Calculated properties

According to OFR2, cubic LuH₂ has a lattice parameter along the a axis of 4.963 angstrom. In the lab, it shows a = 5.033 Å (fluorite type).

At the PBEsol, at 300 K with vibrations, on the crystal relaxed again in that level, Os₄CeP₁₂ (space group #204) shows an atomic volume of 15.4 Å3/atom.

According to PBE+D3, B1 GdN has an E_form of -1.71 eV/atom. Measurements on it find a formation enthalpy of -331 kJ/mol (rock salt).

According to r2SCAN+D3, Rb₃Ti₃O₂₀P₅ (space group #29) has an atomic volume of 13.7 Å3/atom.

According to QSGW with the vertex, In2BP3O12 (space group P63/m) (on the r2SCAN structure) has a calculated direct band gap of 8.60 eV.

At the BLYP level, Ga₃Ce₃Ge₂O₁₀S₃ (space group #190) shows a μ_spin(Ce) of 0.93 μB.

At the vdW-DF2 level, BaSO4 (space group Pnma) shows a stiffness matrix element C33 of 103 GPa, a stiffness matrix element C44 of 5.8 GPa and a stiffness matrix element C66 of 22.5 GPa.

At the revPBE level, UB4 (space group P4/mbm) shows an atomic volume of 9.9 Å3/atom. In experiments on it, the volume is 9.97 Å³/atom (diffraction).

At the BLYP level, 211 MAX phase AlTa₂C shows a K0 of 178 GPa. In the lab, it shows a bulk modulus of 251 GPa (MAX phase).

According to BEEF-vdW, YGa2 (space group P6/mmm) has an atomic volume of 21.3 Å3/atom. When it is measured, the volume is 21.05 Å³/atom (diffraction).

According to r2SCAN0, rock-salt ZrN (space group Fm-3m) has an atomic volume of 11.9 Å3/atom. In the lab, ZrN (Fm-3m) shows a volume of 11.99 Å³/atom (diffraction).

According to HSE06 with spin-orbit coupling, Ru2Ge3 (space group P-4c2) (on the r2SCAN structure) has a calculated electronic band gap of 0.77 eV. Experimentally, Ru2Ge3 (P-4c2) has a band gap of 0.34 eV (tetragonal (high-temperature), high-temperature phase, from resistivity, resistivity vs temperature).

According to r2SCAN+D4, LiAl(PO4)(OH) (space group P-1) has a lattice parameter along the a axis of 5.014 angstrom, a cell parameter along the b axis of 5.177 angstrom, a cell length c of 7.012 angstrom, an α of 106.55 degrees, a unit cell parameter beta of 109.34 degrees and a lattice angle γ of 97.92 degrees. Measurements on LiAl(PO4)(OH) (P-1) find a = 5.18, b = 7.15, c = 5.04 Å (triclinic montebrasite, structure determination from earlier work, on the paper's own axes).

At the vdW-DF-cx level, 1T-PtS₂ (remark: without LO-TO splitting) shows a highest Γ-point phonon frequency of 330 cm-1. As measured, PtS2 (P-3m1) has a highest zone-centre phonon of 343 cm⁻¹ (film, Raman).

At the LDA level, CdSmCsSe₃ (space group #63) shows a lattice parameter along the a axis of 4.223 angstrom, a cell parameter along the b axis of 15.441 angstrom and a cell length c of 10.971 angstrom. When it is measured, a = 4.3, b = 15.779, c = 11.201 Å (153 K, diffraction, on the paper's own axes).

According to r2SCAN, beta-CdTeO₃ (space group #62) has a cohesive energy of 3.61 eV/atom.

According to HSE06, pseudowollastonite-type SrSiO₃ has an E_form of -3.13 eV/atom. Experiment gives it a formation enthalpy of -371.2 kcal/mol (single crystal, 298 K).

At the PBE0 level, Mg₃B₂O₆ (space group #58) shows an electronic contribution to the dielectric constant of 2.70.

At the optB88-vdW level, FeB-type ZrSi shows an atomic volume of 17.8 Å3/atom. Experimentally, it has a volume of 17.41 Å³/atom (diffraction).

At the r2SCAN+D3 level, USi₃ (space group #221) shows an E_form of -0.34 eV/atom. In the lab, it shows a formation enthalpy of -31.6 kcal/mol (298 K).

According to PBE+U, FeBaF₄ (space group #36) has an atomic volume of 16.1 Å3/atom. As measured, FeBaF4 (Cmc21) has a volume of 15.33 Å³/atom (diffraction).

At the revPBE+D3 level, β-AuTi₃ (space group #223) shows an E_form of -0.40 eV/atom.

According to LDA, K2NiF4-type RuSr₂O₄ has an atomic volume of 12.9 Å3/atom. Measurements on RuSr2O4 (I4/mmm) find a volume of 13.64 Å³/atom (diffraction).

At the PBE level, Li2B4O7 (space group I41cd) shows an E_form of -2.42 eV/atom. Experiment gives it a formation enthalpy of -804 kcal/mol (298 K).